First-principles data

We ran r2SCAN meta-GGA on Zr5NbC2N4 [Amm2, No. 38] and found that its computed band gap is 0.00 eV.

We ran HSE06 hybrid DFT on BSiSbN4 [R3] (on the lattice of BSiPN4) (remark: doubtful: two programs disagree under PBEsol) and found that its computed smallest direct gap is 5.431 eV.

When Zn4SSeTe2 [R3m] is calculated with PET-OMat-S (machine-learned potential) (remark: without LO-TO splitting), the top optical phonon is 287 cm⁻¹.

We ran SevenNet-0 (machine-learned potential) on WPt5 [P-62m, No. 189] (uniaxial strain ∥ [1-100]: +2%) and found that its energy relative to the unstrained cell is 2.945 meV/atom and its uniaxial stress, positive in tension is 2.754 GPa.

When KIF2 [P6_3/mmc, No. 194] (+1.5% (10-10) biaxial strain) is calculated with LDA+SOC, the volume is 23.7 Å³ per atom.

We ran GGA-PBEsol on Ca2AlTaO6 [R-3, No. 148] and found that its mean electronic relative permittivity is 4.366, its long-wavelength refractive index (mean over directions) is 2.089 and its birefringence (extraordinary less ordinary index) is -0.035.

When Sr2In2O5 [I-42m] (on the lattice of Ba2In2O5) is calculated with HSE06 hybrid DFT, the computed smallest direct gap is 2.915 eV.

When KCd2InSe2S2 [Fmm2, No. 42] is calculated with GGA-PBEsol, the mean electron mass is 0.14 electron masses.

We ran HSE06 hybrid DFT on BaGeAs2O8 [C2/m] (+1% biaxial strain in the (001) plane, other dimensions held) and found that its computed smallest direct gap is 5.149 eV, its energy relative to the unstrained cell is 1.904 meV/atom and its mean in-plane stress, positive in tension is 2.115 GPa.

We ran HISS on Na2MnSnCl6 [R3, No. 146] and found that its computed band gap is 4.38 eV.

We ran GGA-PBEsol on SrPdAg4 [P-6m2, No. 187] (-3% (10-10) biaxial strain, out-of-plane dimension fixed) (remark: without LO-TO splitting) and found that its top optical phonon is 245 cm⁻¹.

When HgTe [F-43m] is calculated with DFT-LDA, the volume is 33.2 Å³ per atom. Experimentally, it has a volume of 33.50 Å³/atom (diffraction).

We ran GGA-PBEsol on MgCdS2 [Pmmn, No. 59] and found that its energy of formation is -1.00 eV per atom.

When PdAuAgSn2 [P3m1] is calculated with WC, the density of states within about 0.2 eV of the Fermi level is 0.327 states/eV per atom.

We ran BEEF-vdW on FeIr2Al3 [P4/mmm] and found that its energy of formation is -0.78 eV per atom.

When AlB2-type NbB2 [P6/mmm] is calculated with r2SCAN meta-GGA, the resistivity at 300 K is 9.9 μΩ cm. In experiments on it, the resistivity is 12 μΩ cm (C32, hexagonal).